Computed values

Task: estimate the HSE06 result for Zn2MoO7Te (P2_1).
Answer: enthalpy of formation -1.58 eV per atom

Task: estimate the r²SCAN0 result for SrN2O6 (Pa-3).
Answer: calculated bandgap 7.19 eV

When BeTe (F-43m) is measured, the bulk modulus is 66.8 GPa (zinc blende (B3), powder, 300 K).
Task: estimate the PBEsol result for BeTe (F-43m).
Answer: K_0 60 GPa

Q: What does OFR2 give for D022 Al3V (I4/mmm)?
A: The net spin moment is 0.00 μB per atom.

Task: estimate the BLYP result for Fe12BaO19 (P6_3/mmc).
Answer: enthalpy of formation -1.50 eV per atom

In the lab, Pd2ZrSn (Fm-3m) shows a = 6.561 Å (cubic MnCu2Al-type full Heusler, 300 K, powder XRD).
Q: What does revPBE+D3 give for Pd2ZrSn (Fm-3m)?
A: The length of lattice vector a is 6.519 Å.

As measured, AuI (P42/ncm) has a = 4.35, c = 13.73 Å (tetragonal, powder).
Task: estimate the HSE06+D3 result for AuI (P42/ncm).
Answer: length of lattice vector a 4.317 Å and cell length c 13.305 Å

Task: estimate the r²SCAN+D4 result for HgCs2Cl4 (Pnma).
Answer: orientation-averaged shear modulus G 3.78 GPa, E_iso 10.2 GPa, isotropic Poisson's ratio 0.350, C11 34.3 GPa, C12 8.2 GPa and C13 6.9 GPa